Task: estimate the r2SCAN meta-GGA result for WO3 (P4/nmm) (-3% biaxial strain in the (001) plane, other dimensions held).
Answer: calculated E_g^dir 0.946 eV
As measured, unstrained WO3 (P21/c) has a smallest direct gap of 3.5 eV (direct optical gap, photoelectrochemical).

Task: estimate the GFN1-xTB (tight binding) result for zinc-blende SiGe (F-43m) ((001) biaxial strain, ε = -1.5%).
Answer: strain energy 3.884 meV per atom and average in-plane normal stress (+ tensile, − compressive) -1.822 GPa

Task: estimate the DFT-LDA result for Sn5GeSi10 (P2) (+1% biaxial strain in the (100) plane).
Answer: volume 24.3 A^3/atom

Task: estimate the MEAM (force field) result for PtNi2 (I4/mmm) (+1.6% uniaxial strain along [110]) (remark: doubtful: it relaxed to a cell whose proportions differ from the given one's by over 8%).
Answer: volume 12.5 A^3/atom

Task: estimate the MS2 result for hexagonal Cu2TeSe (P-6m2) (ε_biax = -3% in the (0001) plane, all other strains zero).
Answer: mean density of states in a window of roughly ±0.2 eV centred on E_F 0.481 states/eV per atom, strain energy 24.12 meV per atom and average in-plane normal stress (+ tensile, − compressive) -7.619 GPa

Task: estimate the DFT-LDA result for tetragonal SnCuO2 (P4mm) (remark: doubtful: it relaxed to a cell whose proportions differ from the given one's by over 8%).
Answer: formation energy from the elements -1.08 eV atom⁻¹

Q: What does HSE06 hybrid DFT give for α-cristobalite SiO2 (P41212)?
A: The calculated band gap is 7.34 eV.
In experiments on SiO2 (quartz, P3121), the band gap is 9.0 eV (approximate).

Q: What does DFT-LDA give for TiZrC2 (P4/mmm)?
A: The volume is 11.2 A^3/atom.

Task: estimate the DFT-LDA result for orthorhombic Ni3Cu3Sn2 (Pmm2) (remark: doubtful: it includes the strain energy of another functional's geometry).
Answer: formation energy from the elements -0.10 eV atom⁻¹

Task: estimate the SevenNet-0 (machine-learned potential) result for Sr3BaHF7 (Amm2).
Answer: formation energy from the elements -3.47 eV atom⁻¹

Task: estimate the DFT (PBEsol) result for trigonal SrBi2O6 (P-31m) (under uniaxial strain of +1.5% in the [0001] direction).
Answer: lowest zone-centre optic mode frequency (negative when imaginary) 81.18 cm^-1, average high-frequency dielectric constant 4.420 and mean long-wavelength refractive index 2.102

Q: What does r2SCAN meta-GGA give for pyrite FeS2 (Pa-3)?
A: The B_0 is 156 GPa.
Experiment gives it a bulk modulus of 143 GPa (pyrite, from single-crystal elastic constants).

Q: What does vdW-DF give for PbZrN2 (P4/nmm)?
A: The electron band mass is 0.24 m₀.

Q: What does DFT (PBEsol) give for NbO2 (C2/m)?
A: The mean density of states in a window of roughly ±0.4 eV centred on E_F is 0.312 states/eV per atom.

Q: What does r2SCAN meta-GGA give for rock-salt HfN (remark: without LO-TO splitting)?
A: The maximum zone-center phonon frequency (no LO-TO splitting) is 499 cm^-1.

Task: estimate the PBE+D3(BJ) result for orthorhombic AlB7P8 (Fmm2).
Answer: volume 16.1 A^3/atom

Q: What does r2SCAN meta-GGA give for TiO (Pm-3m)?
A: The mean density of states in a window of roughly ±0.2 eV centred on E_F is 0.810 states/eV per atom.

Q: What does DFT (PBEsol) give for rhombohedral HfSnO4 (R-3m) (pressurized to 7.5 GPa)?
A: The low-frequency dielectric constant is 22.4.

Task: estimate the PBE0@PBE result for monoclinic K2Sn2Se5 (C2/c) ((010) biaxial strain, ε = +1%).
Answer: calculated E_g^dir 2.466 eV

Task: estimate the DFT (PBE) result for tetragonal NaBiSe2 (P4/mmm).
Answer: total energy with respect to the R-3m-ordered phase 112.5 meV per atom

Q: What does DFT-LDA give for orthorhombic IrNiCuAl3 (Cmcm)?
A: The mean density of states in a window of roughly ±0.4 eV centred on E_F is 0.409 states/eV per atom.

Q: What does PET-OMat-S (machine-learned potential) give for hcp Rh (under uniaxial strain of +0.8% in the [11-20] direction)?
A: The volume is 14.2 A^3/atom.
Experiment gives unstrained Rh (Fm-3m) a volume of 13.75 Å³/atom (diffraction).

Q: What does DFT (PBE) give for hexagonal Fe3Sn ((0001) biaxial strain, ε = +0.5%)?
A: The mean density of states in a window of roughly ±0.2 eV centred on E_F is 0.618 states/eV per atom, the DOS spin polarization near E_F is -3.07 %, the maximum spin magnetic moment on a single atom is 2.359 μ_B, the strain energy is 0.318 meV per atom and the average in-plane normal stress (+ tensile, − compressive) is 0.852 GPa.
As measured, unstrained Fe3Sn (D0_19, P63/mmc) has an ordered moment of 2.27 μB (for Fe, 77 K).

Task: estimate the DFT (PBEsol) result for monoclinic Y5InN6 (C2/m).
Answer: electron band mass 0.28 m₀